First-principles data

B6N5P (#187) by PBE+D3(BJ) => mean atomic volume 10.2 Å3/atom
MnP-type PtGe (Pnma) by DFT (PBEsol) => longest Ge–neighbour distance in the first coordination sphere 2.660 Å
C14 Fe2Hf (#194), +1.5% strain applied along the [0001] axis by PET-OMat-S (machine-learned potential) => mean atomic volume 14.0 Å3/atom
ZnMgO2 (#156) by PBEsol+U => mean atomic volume 11.9 Å3/atom
tetragonal perovskite TiPbO3 by PBEsol+U => theoretical minimum direct band gap 2.392 eV
zinc-blende InAs, (110) in-plane biaxial strain of +1% by DFT (PBE) => mass per unit volume 5.287 g cm⁻³, mean distance to the closest neighbouring atom 2.680 Å, shortest In–neighbor distance in the first coordination shell 2.680 Å, longest In–neighbour distance in the first coordination sphere 2.690 Å, strain component in the direction normal to (110) -0.681 %; vs measured: unstrained InAs (cubic, F-43m): density 5.67 g/cm³ (298 K)
antiperovskite PbCa3O by rSCAN => mean atomic volume 22.8 Å3/atom; vs measured: volume 22.77 Å³/atom (diffraction)
NbZrLaKO6 (#216), under 2.5 GPa by DFT (PBEsol) => mean atomic volume 13.2 Å3/atom
rock-salt AlN by DFT (PBE) => theoretical band-gap energy 4.50 eV; vs measured: AlN (P63mc): band gap 6.0 eV (direct)
ZnMgSe2 (#160) by GLLB-SC => mh* (harmonic average over directions) 0.395 m_0
Cs2Ge2Cl3I3 (#115) by DFT (PBE) => formation energy from the elements -1.11 eV atom⁻¹
AlSc2Y2N5 (#160) by SevenNet-l3i5 (machine-learned potential) (remark: without LO-TO splitting) => top zone-centre optical mode 673 cm-1
AlGaO3 (#160), -3% strain along the [1-100] axis, no transverse cell relaxation by PBE+D3(BJ) => strain energy per atom 9.243 meV per atom, tension-positive uniaxial stress -9.462 GPa
HgZnS2 (P3m1) by DFT-LDA => bulk modulus B 73 GPa
SiC (I-4m2), +2% biaxial strain in the (001) plane, other dimensions held by DFT (PBEsol) => mean distance to the closest neighbouring atom 1.837 Å, shortest C–neighbor distance in the first coordination shell 1.744 Å, longest C–neighbour distance in the first coordination sphere 1.889 Å
VTaO5 (#10), fixed TaNbO5 cell by MS2 (remark: doubtful: the gap is so narrow that the bands may be inverted) => mh* (harmonic average over directions) 1.763 m_0